Computed values

ScYO3 (R3c), -0.75% uniaxial strain parallel to [0001]
functional: PBE0
calculated smallest direct gap: 6.901 eV

YNbO4 (P-4m2), at 5 GPa
functional: r2SCAN
calculated band gap: 2.1 eV
experimental value: YNbO4 (monoclinic fergusonite, C2/c) at ambient pressure: band gap = 4.56 eV (powder, 300 K, diffuse reflectance)

ZrWC2 (Pmm2)
functional: PET-MAD-S 1.6 (machine-learned potential)
lowest optical phonon at the zone centre (negative if imaginary): 132.5 cm⁻¹

ordered Sn1.5Ge0.5C (I-4m2)
functional: PET-MAD-S 1.6 (machine-learned potential)
remark: without LO-TO splitting
top optical phonon: 576 cm⁻¹

scandium tantalate (Cmc21), at a pressure of 12 GPa
functional: PBE
calculated smallest direct gap: 3.944 eV

Sc2PtCdZn2 (Amm2)
functional: PBEsol
lattice constant a: 8.708 Å
lattice constant b: 5.335 Å
lattice constant c: 8.935 Å
density: 8.451 g/cm³
mean distance to the nearest neighbour: 2.683 Å
shortest distance from Zn to its first shell of neighbours: 2.556 Å

Ba2ZrTiO6 (Fm-3m), started as Fm-3m
functional: r2SCAN
remark: doubtful: it includes the strain energy of another functional's geometry
energy of formation: -3.5 eV per atom

MnPt5Ni6 (P4/mmm), -1% equibiaxial strain in (001)
functional: r2SCAN
volume: 13 Å³ per atom